[PET-OMAD-S (machine-learned potential)] ordered Ta0.75Nb0.25C [C2/m, no. 12]: VRH shear modulus G = 152.1 GPa, VRH Young's modulus = 390.3 GPa, Poisson's ratio (Voigt–Reuss–Hill average) = 0.283, isotropic aggregate V_P = 6.230 km/s, shear sound speed (polycrystalline) = 3.428 km/s, elastic Debye temperature θ_D = 512.0 K
[DFT-PBE] ZrMoN2 [P-6m2, no. 187]: N(E) within ~0.2 eV of E_F = 0.431 states/eV per atom, mean carrier speed at the Fermi energy = 4.473 10⁵ m/s
[rev-vdW-DF2] ScGe2SbSe5 [P3m1, no. 156], -1.5% biaxial strain in the (0001) plane: directionally averaged hole effective mass (harmonic mean) = 0.823 mₑ, E_strained − E_unstrained = 3.706 meV per atom, avg. in-plane stress (+ = tension) = -1.625 GPa
[PET-MAD-S 1.6 (machine-learned potential)] NaAgCl2 [P-3m1, no. 164], -2.25% biaxial strain in the (0001) plane: E_strained − E_unstrained = 2.646 meV per atom, avg. in-plane stress (+ = tension) = -0.893 GPa
[DFT-PBE] Zr2Cr6Fe11 [R-3m, no. 166]: volume per atom = 12.6 Å³/atom
[SCAN] Ru7Rh [Amm2, no. 38]: N(E) within ~0.2 eV of E_F = 0.781 states/eV per atom
[DFT-PBEsol] vanadium dioxide(R): volume per atom = 9.7 Å³/atom; vs lab value: volume 9.77 Å³/atom (diffraction)
[DFT-PBEsol] In2Ga3AlAs6 [P1, no. 1] (remark: doubtful: it relaxed to a cell whose proportions differ from the given one's by over 8%): m_e* = 0.02 mₑ
[BLYP] ordered Cd0.2Mg0.8S [R3m, no. 160]: formation energy per atom = -1.47 eV/atom
[PET-OMat-S (machine-learned potential)] ordered Ta0.5Nb0.5C [P-6m2, no. 187], -1.6% biaxial strain in the (0001) plane: lowest Γ-point phonon frequency excluding acoustic modes (imaginary reported as negative) = 130.8 cm^-1
[MACE-MPA-0 (machine-learned potential)] SnTiSe4 [I-4, no. 82]: compression modulus = 3 GPa
[PET-MAD-S 1.6 (machine-learned potential)] LiNa5S6 [Amm2, no. 38] (remark: without LO-TO splitting): highest Γ-point phonon frequency = 470 cm^-1
[WC] sodium sulfate-V, +1.5% biaxial strain in the (001) plane: volume per atom = 13.1 Å³/atom; vs lab value: unstrained Na2SO4 (Fddd): volume 12.67 Å³/atom (diffraction)
[DFT-PBEsol] HfIn3N4 [Pm-3m, no. 221]: volumetric mass density = 9.493 g/cm^3, avg. NN distance r_NN = 2.331 angstrom, cell length a = 4.661 angstrom, mean In-site bond distance (CN = 6) = 2.331 angstrom
[DFT-PBEsol] Sr3In3Si2TaO14 [P321, no. 150] (remark: doubtful: the cell is unstable against strain in DFT): elastic stiffness constant C11 = 109.5 GPa, elastic stiffness constant C12 = 95.17 GPa, elastic stiffness constant C13 = 64.09 GPa, elastic stiffness constant C33 = 183.4 GPa, elastic stiffness constant C44 = -111.0 GPa
[DFT-PBEsol] Cr2PbGeI2, 2D sheet (remark: doubtful): vacuum work function = 4.56 eV